Calculated properties

Formula; Symmetry; Case; lab value; Functional; Remark; Result
RuOs₂P₁₂; P1̄, No. 2; -; -; DFT-PBEsol; -; "onset of strong absorption (10 per μm) 1.872 eV; reflectance at 589 nm 46.29 %; refractive index at 589 nm 5.117; extinction coefficient at 589 nm 0.831; refractive index at 193 nm 1.946; extinction coefficient at 193 nm 3.138"
Mg₃BeGe₄P₈; C2, No. 5; -; -; mBJ; -; "onset of strong absorption (10 per μm) 2.797 eV; reflectance at 589 nm 27.05 %; refractive index at 589 nm 3.167; extinction coefficient at 589 nm 0.012; refractive index at 193 nm 1.917; extinction coefficient at 193 nm 2.454"
Ag₃PO₄; R3c, No. 161; -; Ag3PO4 (P-43n): refractive index = 1.975 (powder, at 589 nm, grain immersion in index oils); DFT-HSE06; doubtful; "onset of strong absorption (10 per μm) 5.199 eV; reflectance at 589 nm 8.702 %; refractive index at 589 nm 1.837; extinction coefficient at 589 nm 0.008; refractive index at 193 nm 2.168; extinction coefficient at 193 nm 0.454"
Lu3ScIn2F14; Imm2; -; -; DFT-r2SCAN; -; "onset of strong absorption (10 per μm) 4.832 eV; reflectance at 589 nm 6.536 %; refractive index at 589 nm 1.687; extinction coefficient at 589 nm 0.000; refractive index at 193 nm 1.125; extinction coefficient at 193 nm 0.600"
Ga₄C₃; C2/m, No. 12; -; -; DFT-r2SCAN; -; "onset of strong absorption (10 per μm) 2.633 eV; reflectance at 589 nm 31.89 %; refractive index at 589 nm 3.590; extinction coefficient at 193 nm 2.224"
Hf2TiPtS8; P2/m; -; -; rev-vdW-DF2; -; "onset of strong absorption (10 per μm) 1.056 eV; reflectance at 589 nm 43.96 %; refractive index at 589 nm 4.382; extinction coefficient at 589 nm 1.520; refractive index at 193 nm 2.118; extinction coefficient at 193 nm 1.624"
MgAs₂P₂; P2₁/c, No. 14; -; -; GW (G₀W₀@r2SCAN); -; "onset of strong absorption (10 per μm) 2.345 eV; reflectance at 589 nm 32.43 %; refractive index at 589 nm 3.627; extinction coefficient at 589 nm 0.249; refractive index at 193 nm 2.190; extinction coefficient at 193 nm 2.666"
BeO; P42/mnm; -; BeO (P63mc): refractive index = 1.71 (average index); DFT-r2SCAN; -; "onset of strong absorption (10 per μm) 8.879 eV; reflectance at 589 nm 6.250 %; refractive index at 589 nm 1.667; extinction coefficient at 589 nm 0.000; refractive index at 193 nm 1.794; extinction coefficient at 193 nm 0.000"
SrGe2O5; P-1; -; -; DFT-PBEsol; -; "onset of strong absorption (10 per μm) 4.084 eV; reflectance at 589 nm 12.30 %; refractive index at 589 nm 2.081; extinction coefficient at 589 nm 0.000; refractive index at 193 nm 2.203; extinction coefficient at 193 nm 0.637"
Ba₂RaAl₃Si₃H₃; R3, No. 146; -; -; DFT-HSE06; -; "onset of strong absorption (10 per μm) 1.809 eV; reflectance at 589 nm 37.28 %; refractive index at 589 nm 4.031; extinction coefficient at 589 nm 0.630; refractive index at 193 nm 1.184; extinction coefficient at 193 nm 2.084"
Heusler TiFe₂Sn; Fm3̄m, No. 225; -; -; B1WC; -; "onset of strong absorption (10 per μm) 1.740 eV; reflectance at 589 nm 50.39 %; refractive index at 589 nm 5.703; extinction coefficient at 589 nm 1.027; refractive index at 193 nm 1.640; extinction coefficient at 193 nm 2.444"
BaSrLa₂Cu₂S₆; Amm2, No. 38; -; -; GW (G₀W₀@r2SCAN); -; "onset of strong absorption (10 per μm) 3.529 eV; reflectance at 589 nm 19.88 %; refractive index at 589 nm 2.609; extinction coefficient at 589 nm 0.000; refractive index at 193 nm 2.597; extinction coefficient at 193 nm 1.421"
Ba₃AsPS₈; P3m1, No. 156; -; -; SG4; -; "onset of strong absorption (10 per μm) 3.067 eV; reflectance at 589 nm 21.16 %; refractive index at 589 nm 2.699; extinction coefficient at 589 nm 0.096; refractive index at 193 nm 2.206; extinction coefficient at 193 nm 1.817"
SrYCuSTe₂; Cmcm, No. 63; -; -; B3LYP; -; "onset of strong absorption (10 per μm) 3.366 eV; reflectance at 589 nm 24.03 %; refractive index at 589 nm 2.923; extinction coefficient at 589 nm 0.002; refractive index at 193 nm 2.353; extinction coefficient at 193 nm 1.917"
YBiMo₂N₆; C2/c, No. 15; -; -; DSH; -; "onset of strong absorption (10 per μm) 3.004 eV; reflectance at 589 nm 26.36 %; refractive index at 589 nm 3.111; extinction coefficient at 589 nm 0.000; refractive index at 193 nm 2.595; extinction coefficient at 193 nm 1.889"
In₄Hf₂SnO₁₂; P1, No. 1; -; -; DSH; -; "onset of strong absorption (10 per μm) 5.634 eV; reflectance at 589 nm 10.16 %; refractive index at 589 nm 1.936; extinction coefficient at 589 nm 0.000; refractive index at 193 nm 2.357; extinction coefficient at 193 nm 0.304"
Cu2Ga2Te3S; C2; -; -; DFT-HSE06; -; "onset of strong absorption (10 per μm) 2.247 eV; reflectance at 589 nm 33.43 %; refractive index at 589 nm 3.715; extinction coefficient at 589 nm 0.303; refractive index at 193 nm 2.121; extinction coefficient at 193 nm 2.185"
CaPbMoO₅; Imm2, No. 44; -; -; DFT-r2SCAN; -; "onset of strong absorption (10 per μm) 3.006 eV; reflectance at 589 nm 15.21 %; refractive index at 589 nm 2.279; extinction coefficient at 589 nm 0.000; refractive index at 193 nm 2.018; extinction coefficient at 193 nm 0.928"
LuScInF₇; Immm, No. 71; -; -; N12; -; "onset of strong absorption (10 per μm) 4.765 eV; reflectance at 589 nm 7.086 %; refractive index at 589 nm 1.726; extinction coefficient at 589 nm 0.000; refractive index at 193 nm 1.400; extinction coefficient at 193 nm 0.314"
Pb₂SeTe; I4₁/amd, No. 141; -; -; rSCAN; -; "onset of strong absorption (10 per μm) 1.577 eV; reflectance at 589 nm 60.17 %; refractive index at 589 nm 6.698; extinction coefficient at 589 nm 2.829; refractive index at 193 nm 1.087; extinction coefficient at 193 nm 1.176"
Sr₃Nb₂O₈; R3̄m, No. 166; -; -; GW (G₀W₀@HSE06); -; "onset of strong absorption (10 per μm) 7.061 eV; reflectance at 589 nm 9.243 %; refractive index at 589 nm 1.874; extinction coefficient at 589 nm 0.000; refractive index at 193 nm 2.354; extinction coefficient at 193 nm 0.000"
MgGa₂GeN₄; Amm2, No. 38; -; -; DFT-PBEsol; -; "onset of strong absorption (10 per μm) 3.253 eV; reflectance at 589 nm 19.17 %; refractive index at 589 nm 2.543; extinction coefficient at 589 nm 0.177; refractive index at 193 nm 2.737; extinction coefficient at 193 nm 1.429"
Ca₉TeSe₂C₉; P6̄2m, No. 189; -; -; DFT-HSE06; -; "onset of strong absorption (10 per μm) 2.792 eV; reflectance at 589 nm 19.54 %; refractive index at 589 nm 2.584; extinction coefficient at 589 nm 0.000; refractive index at 193 nm 2.350; extinction coefficient at 193 nm 1.264"
CdSnO₃; R3̄c, No. 167; -; -; DFT-r2SCAN; -; "onset of strong absorption (10 per μm) 3.343 eV; reflectance at 589 nm 15.01 %; refractive index at 589 nm 2.264; extinction coefficient at 589 nm 0.049; refractive index at 193 nm 2.311; extinction coefficient at 193 nm 0.745"
In₂GaN₃; P31m, No. 157; neutral Ga vacancy defect (Vac_{Ga}), 36-atom cell; -; HLE17; -; "onset of strong absorption (10 per μm) 2.269 eV; reflectance at 589 nm 18.27 %; refractive index at 589 nm 2.418; extinction coefficient at 589 nm 0.389; refractive index at 193 nm 2.010"
InAl₄As₂Sb₃; Cm, No. 8; -; -; mTASK; -; "onset of strong absorption (10 per μm) 3.086 eV; reflectance at 589 nm 25.47 %; refractive index at 589 nm 3.037; extinction coefficient at 589 nm 0.031; refractive index at 193 nm 1.643; extinction coefficient at 193 nm 2.773"
BaCaAl4O8; Pm; -; -; DFT-r2SCAN; -; "onset of strong absorption (10 per μm) 5.759 eV; reflectance at 589 nm 8.390 %; refractive index at 589 nm 1.816; extinction coefficient at 589 nm 0.000; refractive index at 193 nm 2.109; extinction coefficient at 193 nm 0.283"
Cu₂ZnTiS₄; Pmn2₁, No. 31; -; -; M05-2X; -; "onset of strong absorption (10 per μm) 5.228 eV; reflectance at 589 nm 17.44 %; refractive index at 589 nm 2.434; extinction coefficient at 589 nm 0.000; refractive index at 193 nm 3.092; extinction coefficient at 193 nm 2.207"
Bi₂TaNbO₈; P2, No. 3; -; -; r2SCANh; -; "onset of strong absorption (10 per μm) 4.089 eV; reflectance at 589 nm 17.81 %; refractive index at 589 nm 2.460; extinction coefficient at 589 nm 0.000; refractive index at 193 nm 2.627; extinction coefficient at 193 nm 1.511"
Cs₃TlK₄S₄; Pm, No. 6; -; -; MN12-SX; -; "onset of strong absorption (10 per μm) 2.985 eV; reflectance at 589 nm 14.53 %; refractive index at 589 nm 2.232; extinction coefficient at 589 nm 0.000; refractive index at 193 nm 1.587; extinction coefficient at 193 nm 1.049"
CdMg₃ZnO₅; P1, No. 1; -; -; DFT-r2SCAN; -; "onset of strong absorption (10 per μm) 3.553 eV; reflectance at 589 nm 10.64 %; refractive index at 589 nm 1.968; extinction coefficient at 589 nm 0.001; refractive index at 193 nm 1.974; extinction coefficient at 193 nm 0.308"
BaGeN₂; I4̄2d, No. 122; -; -; DFT-PBEsol; -; "onset of strong absorption (10 per μm) 3.224 eV; reflectance at 589 nm 22.50 %; refractive index at 589 nm 2.805; extinction coefficient at 589 nm 0.000; refractive index at 193 nm 2.276; extinction coefficient at 193 nm 1.518"